Simulation summary

[PET-OMat-S (machine-learned potential)] MnRuTi2 (space group Fm-3m): volume = 14.0 Å³/atom
[LDA] GeSi (space group P3m1), external pressure of 6 GPa: volume = 19.7 Å³/atom
[HSE06] Mg3La (space group Pm-3m): volume = 28.4 Å³/atom; vs observed: Mg3La (Fm-3m): volume = 26.16 Å³/atom (diffraction)
[MACE-MPA-0 (machine-learned potential)] GaIn3P3Sb (space group Pmm2): volume = 27.2 Å³/atom
[optB88-vdW] rock-salt OSr (space group Fm-3m): volume = 17.4 Å³/atom; vs observed: volume = 17.01 Å³/atom (diffraction)
[HSE06+D3(BJ)] Ga3InSe3Te (space group Cm): volume = 26.1 Å³/atom
[PBEsol+D3(BJ)] La3N2S (space group P-3m1): volume = 19.5 Å³/atom
[HSE06] AlGa2La3Si3Sr3 (space group C2): volume = 28.3 Å³/atom
[r²SCAN] HfLaN2 (space group R-3m): volume = 14.3 Å³/atom
[PBEsol] N5Nb3TaV (space group P3m1): volume = 10.2 Å³/atom
[MACE-MPA-0 (machine-learned potential)] InAl3Sb2As2 (space group Cm): volume = 27.8 Å³/atom
[HISS] In3ScAl2Sb6 (space group Pmm2): volume = 32.7 Å³/atom
[SevenNet-0 (machine-learned potential)] Mg3ZrIr4 (space group P4/mmm): volume = 16.2 Å³/atom
[r²SCAN] HfO3Zr2 (space group P-62c): volume = 12.7 Å³/atom
[MS0] Be4InIr (space group F-43m): volume = 10.5 Å³/atom
[vdW-DF-cx] tetragonal Mo2N: volume = 11.9 Å³/atom; vs observed: volume = 11.76 Å³/atom (diffraction)
[HSE06] K2GaAlO4 (space group P2/m): volume = 11.6 Å³/atom
[r2SCAN+D3(BJ)] Hf3S4Te2 (space group C2/m), -2% biaxial strain in the (100) plane: volume = 25.9 Å³/atom
[PET-OMat-S (machine-learned potential)] AlAsGaSb (space group Pmm2), external pressure of 3 GPa: volume = 25.5 Å³/atom
[r2SCAN+rVV10] CdIn2O6Pb (space group R3): volume = 13.2 Å³/atom
[vdW-DF3-opt2] CrF6 (space group R-3), external pressure of 2 GPa: volume = 11.5 Å³/atom
[HSE06+D3(BJ)] tetradymite-type Bi2Te2Se (space group R-3m): volume = 30.6 Å³/atom
[HSE06] BaOSb2Sr3 (space group I4mm): volume = 32.0 Å³/atom
[EAM (force field)] Mo2W5 (space group R-3m): volume = 15.9 Å³/atom
[r²SCAN] CaSn2Te3 (space group P-3m1): volume = 32.8 Å³/atom
[optPBE-vdW] InGa4PSb4 (space group R3m): volume = 29.8 Å³/atom
[PET-OMAD-S+D3(BJ) (machine-learned potential)] Cd2PbSe4Zn (space group I-42m): volume = 27.8 Å³/atom
[HSE12s] Nb5W (space group C2/m): volume = 17.4 Å³/atom
[r²SCAN] Co6HfNbSc4 (space group I4/mmm): volume = 15.5 Å³/atom
[HSE12] Fr2RbBiF6 (space group Fm-3m): volume = 24.4 Å³/atom
[optB88-vdW] Co3HfIn3Zn3Zr2 (space group Imm2): volume = 16.5 Å³/atom
[rMS-RPBEl] AgAuCuZn (space group Pmmm): volume = 14.9 Å³/atom